Simulation summary

| Formula | Symmetry | Case | Theory | Remark | Result | observed |
|---|---|---|---|---|---|---|
| cubic Nb₃Sb₂Te₅ | I4̄3m | substitutional W on the Nb site (WNb), 1-in-12 replacement | r2SCAN | - | unit-cell edge length a 9.880 Å; mean distance between the dopant and its 9 nearest neighbours 2.906 Å; relative change in mean atomic volume -0.431 % | - |
| GeS2 | I-42d | Te substituting for S, 12.5% Te | HSE06 | - | unit-cell edge length a 5.849 Å; lattice parameter c 9.202 Å; mean distance between the dopant and its 2 nearest neighbours 2.558 Å; relative change in mean atomic volume 6.233 % | - |
| orthorhombic ZrCuGa | Pnma | (010) facet, 8.3-Å-thick slab | LDA | doubtful: it includes the strain energy of another functional's geometry | surface energy 2.13 J m-2 | - |
| triclinic K₃ScH₄F₂ | P1̄ | - | LDA | doubtful | hole effective mass (harmonic mean over directions) 1.763 m_e | - |
| rhombohedral Sc₂IrNi₃ | R3̄m | substitutional Lu on the Sc site (LuSc), 1-in-8 replacement | SevenNet-0 (machine-learned potential) | - | ΔE_sub 0.07 eV | - |
| CsGdZnTe3 | Cmcm | neutral Gd vacancy, 36-atom cell | HSE06 | doubtful: the k-mesh, or the interpolation on it, may be too coarse | theoretical largest energy gap near the Fermi level 1.721 eV | CsGdZnTe3 (Cmcm): optical gap 2.13 eV (at an unstated temperature, by optical absorption, on a single crystal) |
| orthorhombic Nb₁₄PtSn | Cmmm | - | r2SCAN | - | unit-cell edge length a 6.863 Å; length of lattice vector b 9.233 Å; lattice parameter c 9.094 Å | - |
| Ba2H2BrCl3 | Pm | - | PBEsol | doubtful | effective mass of electrons 0.61 m_e | - |
| monoclinic PtNb₂S₆ | C2/m | freestanding sheet, 1 layer thick | LDA | - | work function φ 5.86 eV | - |
| tetragonal Ta₄Pt | I4/m | (100) facet, 10.6-Å-thick slab | PBEsol | - | density of states N(E) averaged over approximately E_F ± 0.2 eV 0.791 states/eV per atom | - |
| orthorhombic Lu₂TlF₇ | Cmmm | (100) facet, 3.4-Å-thick slab | HISS | - | theoretical E_g 7.35 eV | - |
| trigonal Ru₂Co₇Cu₇ | P3m1 | substitutional Fe on the Co site (FeCo) (site 6 of 7), 14.3% Fe substitution | TASK | - | density of states N(E) averaged over approximately E_F ± 0.4 eV 0.634 states/eV per atom; electron spin polarization in an energy window around E_F -41.57 %; total spin moment per cell 14.1 μB; maximum local spin moment 3.055 μB | - |
| tetragonal Sc₅Rh₄Sn | P4/mmm | (110) facet, 6.7-Å-thick slab | PBEsol | - | work function φ 4.04 eV | - |
| trigonal Rb₂LiCoCl₆ | P3̄m1 | - | PET-OMat-S (machine-learned potential) | - | elastic modulus C44 0.95 GPa; Voigt-Reuss-Hill Poisson ratio ν_VRH 0.323; polycrystalline longitudinal sound velocity 2.348 km s⁻¹; v_t (polycrystal) 1.201 km s⁻¹; elastic Debye temperature θ_D 134.5 K | - |
| Pt3Cu2 | P4/m | - | PBEsol | - | elastic modulus C33 265.1 GPa; elastic modulus C44 99.82 GPa; Voigt-Reuss-Hill Poisson ratio ν_VRH 0.372; polycrystalline longitudinal sound velocity 4.348 km s⁻¹; v_t (polycrystal) 1.963 km s⁻¹; elastic Debye temperature θ_D 275.6 K | - |
| VCo3Ga2 | P4/mmm | (110) surface, 11.4 Å film | HSE06 | - | work function φ 4.74 eV | - |